| Formula | Symmetry | Case | Theory | Remark | Result | measured |
|---|---|---|---|---|---|---|
| GeC7 | P-43m, no. 215 | +1% (001) biaxial strain | PBEsol | - | hole mass (harmonic mean over directions) 0.338 m_e; energy relative to the unstrained cell 3.331 meV/atom; mean in-plane stress, positive in tension 7.565 GPa | - |
| ordered HgS0.5Se0.5 | P-4m2, no. 115 | - | Stillinger-Weber (force field) | - | volume 26.6 Å³/atom | - |
| 2H-SiC | P63mc | - | PBE | - | volume 10.6 Å³/atom | volume = 10.34 Å³/atom (diffraction) |
| LuCu2Li | Fm-3m | on the lattice of LuCu2In | vdW-DF-cx | - | lowest optical phonon at the zone centre (negative if imaginary) 86.13 cm⁻¹ | - |
| In3GaN4 | Pm | - | PET-MAD-S 1.6 (machine-learned potential) | without LO-TO splitting | highest zone-center phonon frequency 623 cm-1 | - |
| Ga2AlN3 | P3m1, no. 156 | - | r2SCAN+D3(BJ) | - | mean electron effective mass 0.22 m_e | - |
| ceria (CeO2) | Fm-3m, no. 225 | uniaxial [110] strain of +2% | PET-OMat-S (machine-learned potential) | without LO-TO splitting | highest zone-center phonon frequency 419 cm-1 | unstrained CeO2 (fluorite, Fm-3m): highest zone-centre phonon = 465 cm⁻¹ |
| ThP2C | R-3m, no. 166 | fixed ThB2C cell | r2SCAN | - | lowest optical phonon at the zone centre (negative if imaginary) -492.4 cm⁻¹ | - |
| Na2TlFeF6 | P21/c | - | r2SCAN | - | net magnetic moment 0.50 μB/atom | - |
| 4H-GeC | - | -2% (0001) biaxial strain | GFN1-xTB (tight binding) | - | volume 12.0 Å³/atom | - |
| Sr6CN2Te | P4/mmm, no. 123 | - | PBE | doubtful: the gap is so narrow that the bands may be crossed or inverted | calculated smallest direct gap 0.121 eV | - |
| γ-GaSe | R3m | +1% biaxial strain in the (0001) plane | optB88-vdW | - | volume 26.3 Å³/atom | unstrained GaSe (P63/mmc): volume = 24.24 Å³/atom (diffraction) |